Computed values

| Crystal | Symmetry | Theory | Remark | Highest phonon wavenumber at q = 0 (without LO–TO splitting) [cm-1] | lab value |
|---|---|---|---|---|---|
| α-quartz SiO2 | P3221 | r2SCAN meta-GGA | without LO-TO splitting | 1166 | highest zone-centre phonon = 1157 cm⁻¹ (1.5 K, infrared reflectivity fit) |
| beta-NaFeO2-type MgSiN$_2$ | - | r2SCAN+D3(BJ) | without LO-TO splitting | 978 | highest zone-centre phonon = 1026 cm⁻¹ (wurtzite-derived orthorhombic, powder, Raman) |